tetragonal CdZn3S4 in I-42m | HSE06 | computed Eg: 2.95 eV [experimental value: Cd0.25Zn0.75S (alloy, P63mc): band gap = 3.2 eV (film, optical absorption)]
tetragonal RaAg2SiS4 in I-42m | HSE06 | computed Eg: 2.06 eV
KBiO3 in P6322 | r²SCAN+rVV10 | computed Eg: 1.82 eV [experimental value: KBiO3 (phase not stated): band gap = 2.04 eV]
orthorhombic La2Os in Pnma | r²SCAN | computed Eg: 0.00 eV
orthorhombic Ir3PtSn4 in Pmn21 | LDA | computed Eg: 0.00 eV
LiScU2O4Cl8 in C2 | HSE06 | computed Eg: 3.66 eV
Co3NiCu8 in P3m1 | r²SCAN | computed Eg: 0.00 eV
tetragonal CaNi3Zn8 in I41/amd | r²SCAN | computed Eg: 0.00 eV
monoclinic Cs23AlTh12Se36 in Cm | HSE06 | computed Eg: 1.68 eV
cubic rhenium selenide sulfide in F-43m | HSE06 | computed Eg: 1.08 eV [experimental value: ReSeS (alloy, P-1): optical gap = 1.39 eV (exciton peak in optical absorption)]
tetragonal Hf2TiO6 in P42/mnm | r²SCANh | computed Eg: 4.01 eV
monoclinic TiSb2O6(OH)2 in C2/m | HSE06 | computed Eg: 2.42 eV
LiGeNbO5 in Pnma | HSE06 | computed Eg: 5.26 eV
Be8BCl3F16 in P2 | HSE06 | computed Eg: 6.42 eV
orthorhombic diyttrium tritelluride in Fddd | HSE06 | computed Eg: 1.29 eV
monoclinic Mg3CdIn8S16 in P2/m | HSE06 | computed Eg: 1.65 eV
rhombohedral Sb2Se2S in R-3m | HSE06+D3 | computed Eg: 0.00 eV [experimental value: Sb2Se2S (alloy, Pnma): band gap = 1.25 eV (nanostructure, optical absorption)]
monoclinic RaSc2O4 in P21 | HSE06 | computed Eg: 5.11 eV
Bi2GeS4 in R-3m | r²SCAN+rVV10 | computed Eg: 0.93 eV
orthorhombic InClF2 in Cmcm | HSE06 | computed Eg: 3.34 eV
monoclinic Zn14InGa3O20 in P2/m | HSE06 | computed Eg: 2.70 eV
rhombohedral tungsten dioxydifluoride in R3c | HSE06 | computed Eg: 5.07 eV
monoclinic Zn20Al19Sb3As20S18 in Cm | r²SCANh | computed Eg: 1.41 eV
CuBe2InTe4 in I-42m | HSE06+D3 | computed Eg: 1.48 eV